MgNiGe (space group Pnma) by r²SCAN -> volume per atom 14.9 A^3/atom [measured: volume 15.25 Å³/atom (293 K, diffraction)]
CuAl3P2Se2 (space group P-4m2) by r²SCAN+rVV10 -> volume per atom 20.9 A^3/atom
Ga2Al2SeS5 (space group Pc) by optB86b-vdW -> volume per atom 22.1 A^3/atom
Sr5Ni3Ga2O14 (space group C2) by r²SCAN -> volume per atom 12.2 A^3/atom
cubic Laves phase Au2Bi by GGA-PBE -> volume per atom 22.0 A^3/atom [measured: volume 20.87 Å³/atom (diffraction)]
Rb3MgH5 (space group P4/mmm) by r²SCAN -> volume per atom 19.4 A^3/atom [measured: Rb3MgH5 (P4/ncc): volume 22.23 Å³/atom (diffraction)]
γ′-WCo3 by GGA-PBE -> volume per atom 11.6 A^3/atom [measured: WCo3 (P63/mmc): volume 11.69 Å³/atom (diffraction)]
K3Ir4Sn4 (space group I-43m) by r²SCAN+rVV10 -> volume per atom 24.2 A^3/atom
Zr2CdC (space group P63/mmc) by r²SCAN+rVV10 -> volume per atom 18.2 A^3/atom
CeTaC2 (space group Pnma) by GGA-PBEsol -> volume per atom 13.9 A^3/atom
CoAl3O6 (space group P2) by r²SCAN -> volume per atom 8.5 A^3/atom
YRhSn2 (space group Cmcm) by r²SCAN -> volume per atom 21.7 A^3/atom
Sr2Al2O5 (space group Ima2) by r²SCAN -> volume per atom 12.4 A^3/atom
NiRhBi6 (space group Pmc21) by r²SCAN -> volume per atom 27.8 A^3/atom
α-RhBi2 by r²SCAN -> volume per atom 24.8 A^3/atom [measured: volume 24.14 Å³/atom (diffraction)]
PrPaO4 (space group P4/mmm) by r²SCAN -> volume per atom 13.8 A^3/atom